[DFT-PBE] WC-type NbN: volume = 11 Å³ per atom [lab value: volume 10.44 Å³/atom (diffraction)]
[PBE+D3(BJ)] MoSnS4 (space group P-6m2), -2% biaxial strain in the (0001) plane: energy relative to the unstrained cell = 12.45 meV/atom, mean in-plane stress, positive in tension = -5.166 GPa
[DFT (LDA)] AlFeBi2O6 (space group Pmm2), -1% biaxial strain in the (001) plane (remark: not the ground state; doubtful): hole mass (harmonic mean over directions) = 5.284 m_e
[DFT-PBE] Co2Si (space group Fm-3m) (remark: without LO-TO splitting): highest zone-center phonon frequency = 414 cm⁻¹
[Stillinger-Weber (force field)] ZnHgS2 (space group P3m1), +1% biaxial strain in the (11-20) plane: energy relative to the unstrained cell = 1.711 meV/atom, mean in-plane stress, positive in tension = 1.209 GPa
[SevenNet-0 (machine-learned potential)] MnCr2O4 (space group F-43m), +2% biaxial strain in the (001) plane, other dimensions held: energy relative to the unstrained cell = 7.845 meV/atom, mean in-plane stress, positive in tension = 5.343 GPa
[PET-OMAD-S (machine-learned potential)] Nb2Ti2CN3 (space group Pmmm), -1% uniaxial strain along [010]: volume = 10 Å³ per atom
[DFT-PBEsol] Ti8Si5Ge3 (space group Pm), +2% biaxial strain in the (001) plane, other dimensions held: mean distance to the nearest neighbour = 2.645 Å, shortest distance from Si to its first shell of neighbours = 2.619 Å, longest distance from Si to its first shell of neighbours = 3.124 Å
[DFT-PBE] Ga3PAs2 (space group I-4m2): bulk modulus = 66 GPa
[DFT-PBE] gamma-CuI, +1% biaxial strain in the (111) plane (remark: doubtful): lattice constant a = 6.136 Å, mean distance to the nearest neighbour = 2.652 Å, shortest distance from I to its first shell of neighbours = 2.652 Å, strain normal to the (111) plane = -0.729 % [lab value: unstrained CuI (F-43m): a = 6.05 Å]
[DFT-PBEsol] CuAu-ordered InAlAs2 (space group P-4m2), +1.6% uniaxial strain along [110], other dimensions held: mean electron effective mass = 0.05 electron masses
[PET-MAD-S 1.6 (machine-learned potential)] BePbAs2 (space group R3m): elastic constant C44 = 29.48 GPa